{"compound": "Ti5Ru6As", "system": "(001) film, about 13 Å thick (on the ordered crystal's own axes)", "method": "PBEsol", "N(E) within ~0.2 eV of EF [states/eV per atom]": 0.652}
{"compound": "trigonal Ag1 Au1 F6", "space_group": "P312", "system": "neutral fluorine-site vacancy (VF), cell size N_atoms = 24", "method": "r²SCAN", "theoretical largest gap near EF [eV]": 0.554, "theoretical energy of the lowest unoccupied state relative to the highest occupied state [eV]": 0.554}
{"compound": "WZ InAs", "method": "HSE06", "theoretical energy band gap [eV]": 0.40, "experimental value": "InAs (wurtzite, P63mc): band gap = 0.48 eV (nanostructure, 10 K, polarized photocurrent spectroscopy)"}
{"compound": "rhombohedral Ga4 N1 P3", "space_group": "R3m", "system": "silicon on the phosphorus site (SiP) (site 2 of 3), 1 of 12 replaced", "method": "LDA", "remark": "doubtful: the moment doesn't fit the electron count, so bands are partly filled on this k-mesh", "net magnetic moment of the simulation cell (spin only) [μ_B]": 0.684, "largest single-site spin moment (m_max) [μ_B]": 0.099}
{"compound": "tetragonal C6 Ti3 V1 Zr2", "space_group": "P4/mmm", "system": "tantalum on the titanium site (Ta_Ti) (site 2 of 2), 1 of 12 replaced", "method": "AM05", "N(E) within ~0.4 eV of EF [states/eV per atom]": 0.294}
{"compound": "rhombohedral Cl6 Na2 Pd1", "space_group": "R-3", "system": "two-dimensional crystal, number of layers: 2", "method": "HSE06+D3", "ionisation energy [eV]": 8.77}
{"compound": "orthorhombic ordered Hf0.75Ti0.25Au", "space_group": "Fmm2", "method": "PBEsol+DMFT", "largest long-lived d-shell local moment in the paramagnetic state [μ_B]": 1.277, "largest instantaneous d-electron local moment [μ_B]": 1.941}
{"compound": "hexagonal Co1 In1 Ni2 Sb1 (11-20)", "space_group": "P-6m2", "system": "film thickness 8.2 Å", "method": "SCAN+rVV10", "N(E) within ~0.2 eV of EF [states/eV per atom]": 0.560, "near-EF spin polarization [%]": -8.68, "largest single-site spin moment (m_max) [μ_B]": 1.666}
{"compound": "hexagonal Ag1 Ca3 Ga3 Sn2 (10-10)", "space_group": "P-62m", "system": "film thickness 18.8 Å", "method": "r²SCAN", "E_vac − EF [eV]": 3.21}
{"compound": "tetragonal Rh1 Sn2", "space_group": "I4/mcm", "system": "silicon on the rhodium site (SiRh), 1 of 8 replaced", "method": "MS1", "N(E) within ~0.4 eV of EF [states/eV per atom]": 0.417}
{"compound": "hexagonal Ba1 In9 Ir2", "space_group": "P6/mmm", "method": "r²SCAN", "N(E) within ~0.4 eV of EF [states/eV per atom]": 0.212}
{"compound": "Mg4Ag3", "space_group": "R-3", "system": "neutral Mg-on-Ag antisite, 28-atom cell", "method": "HSE06", "remark": "doubtful", "N(E) within ~0.4 eV of EF [states/eV per atom]": 0.280}
{"compound": "Rb3LiAg2Sb2", "space_group": "Pm", "method": "PBEsol", "cell volume per atom [Å³ per atom]": 33.6}
{"compound": "cubic ordered Hf0.25Zr0.75P", "space_group": "Pm-3m", "system": "antimony on the phosphorus site (SbP) (next to 2 Hf and 4 Zr), 1 of 16 replaced", "method": "r2SCAN+SOC", "N(E) within ~0.4 eV of EF [states/eV per atom]": 0.437}
{"compound": "cubic C1 O3 Ti4", "space_group": "Pm-3m", "method": "RPA@r2SCAN", "remark": "doubtful: the cell and its end members may not have kept one structure", "energy of mixing ΔE_mix (reference states: TiC and TiO, both in space group Fm-3m) [meV per atom]": -70.67}
{"compound": "SnGeZrF8", "space_group": "Cm", "method": "SevenNet-0 (machine-learned potential)", "remark": "doubtful: it includes the strain energy of another functional's geometry", "energy of mixing ΔE_mix (reference states: Ge2ZrF8 and Sn2ZrF8, both in space group C2/m) [meV per atom]": -6.695}